With LDA, we obtain for VSn$_{2}$S$_{3}$Se$_{3}$ [#156] (-3% biaxial strain in the (0001) plane, other dimensions held) a magnetic moment per atom of 0.10 Bohr magnetons per atom.
With PBEsol, we obtain for BiGaS$_{3}$ [#161] (at 0.5 GPa) an elastic stiffness constant C$_{44}$ of 6.05 GPa.
Calculations on Sn$_{3}$C$_{2}$Ge [#156] with MACE-MPA-0 (machine-learned potential) yield an elastic stiffness constant C$_{44}$ of 19.02 GPa, a Poisson's ratio (Voigt–Reuss–Hill average) of 0.375, an estimated Vickers hardness (empirical correlation) of 3.336 GPa, a polycrystalline P-wave velocity of 4.207 km s⁻¹, a polycrystalline transverse sound velocity of 1.880 km s⁻¹ and a Debye temperature from elastic wave velocities of 232.4 K.
Calculations on ScAlO3 [C2/m] (-2% uniaxial strain along [010]) with PBE yield an elastic strain energy of 4.266 meV atom⁻¹ and a uniaxial stress (+ tensile, − compressive) of -6.213 GPa.
In the lab, Pt3Sn (L1_2, Pm-3m) at ambient pressure shows a = 4.01 Å (298 K). With PBE, we obtain for L12 Pt$_{3}$Sn (at 2 GPa) a unit-cell parameter a of 4.047 angstrom, a density ρ of 17.63 g/cm^3, an average distance from each atom to its closest neighbor of 2.862 angstrom, a shortest bond length from Pt to its first coordination sphere of 2.862 angstrom, a longest center-to-vertex distance in the Pt coordination polyhedron of 2.862 angstrom and a volumetric strain of -0.975 %.
With vdW-DF-C09, we obtain for Sr$_{2}$TiSnO$_{6}$ [#225] an atomic volume of 12.8 Å³ per atom.
With SCAN, we obtain for In$_{2}$GaPSb$_{2}$ [#12] a N(E) within ~0.4 eV of E$_{F}$ of 0.330 states/eV per atom.
Experimentally, HgTe (F-43m) has a volume of 33.50 Å³/atom (diffraction). With Stillinger-Weber (force field), we obtain for HgTe [#181] an atomic volume of 31.3 Å³ per atom.
With r²SCAN, we obtain for Tl$_{6}$SiGeF$_{14}$ [#65] (at 1.5 GPa) an electron effective mass of 0.49 m0.
With PBE+D3(BJ), we obtain for In$_{6}$N$_{5}$P [#156] a N(E) within ~0.4 eV of E$_{F}$ of 0.070 states/eV per atom.
With HSEsol, we obtain for an atomically thin sheet of BP a calculated lowest direct bandgap of 1.356 eV.
Calculations on an atomically thin sheet of WMoO$_{6}$ (+2.4% uniaxial strain along a shortest lattice vector, other dimensions held) with PW91 yield a calculated E$_{gap}$ of 0.95 eV.
With PBEsol, we obtain for Ba$_{2}$ZrPbO$_{6}$ [#123] (remark: doubtful: the gap is so narrow that the bands may be crossed or inverted) a calculated E$_{gap}$ of 0.14 eV.
With r²SCAN, we obtain for NaScF$_{4}$ [#174] (+2% biaxial strain in the (11-20) plane) a c of 6.617 angstrom, a density ρ of 3.712 g/cm^3, an average distance from each atom to its closest neighbor of 2.184 angstrom, a shortest bond length from F to its first coordination sphere of 2.133 angstrom, a longest center-to-vertex distance in the F coordination polyhedron of 2.743 angstrom and an out-of-plane strain ε$_{⊥}$ for the (11$\bar{2}$0) orientation of -1.884 %.
Experimentally, unstrained BaZrO3 (cubic perovskite, Pm-3m) has a smallest direct gap of 5.3 eV (Γ-Γ). Calculations on cubic BaZrO$_{3}$ (-2.4% uniaxial strain along [111]) with HSE06@PBE yield a calculated lowest direct bandgap of 5.067 eV.
With r²SCAN, we obtain for Sn3Ge2 [P4/mbm] (+1% uniaxial strain along [110]) an atomic volume of 24.0 Å³ per atom.
With PBE+U, we obtain for K$_{2}$Mn$_{2}$Ta$_{4}$O$_{13}$ [#12] a ΔH$_{f}$ of -2.99 eV atom⁻¹.
With PBE, we obtain for V$_{4}$SiSb$_{2}$ [#140] a unit-cell parameter a of 9.875 angstrom and a c of 4.685 angstrom.
With MACE-MPA-0 (machine-learned potential), we obtain for CuPt-ordered Ga$_{2}$AsSb (+1.5% uniaxial strain along [0001]) an atomic volume of 27.0 Å³ per atom.
With HSE06@PBE, we obtain for HfPtS$_{4}$ [#10] a calculated lowest direct bandgap of 1.774 eV.
Calculations on SiS2 [P3221] with LDA yield an elastic stiffness constant C$_{33}$ of 128.8 GPa, an elastic stiffness constant C$_{44}$ of 29.27 GPa, a Poisson's ratio (Voigt–Reuss–Hill average) of 0.296, a polycrystalline P-wave velocity of 5.128 km s⁻¹, a polycrystalline transverse sound velocity of 2.760 km s⁻¹ and a Debye temperature from elastic wave velocities of 336.9 K.
Calculations on rutile GeO$_{2}$ [#136] (-3% biaxial strain in the (001) plane, other dimensions held) with RPBE yield a hole effective mass m$_{h}$* harmonically averaged over directions of 1.300 m0, an elastic strain energy of 21.75 meV atom⁻¹ and an average in-plane normal stress (+ tensile, − compressive) of -12.53 GPa.
With LDA, we obtain for cubic SrTiO$_{3}$ [#221] (+1.5% biaxial strain in the (001) plane) a lowest ω$_{opt}$(Γ) (< 0 if imaginary) of -114.2 1/cm.
Calculations on LaBiAl$_{2}$O$_{6}$ [#155] (+3.38% shear strain between [1-100] and [0001]) with PBE (remark: doubtful: the cells may differ in a second way, such as a distortion that only some of them made, so their differences needn't come from the stated change) yield a calculated E$_{gap}$ of 2.89 eV.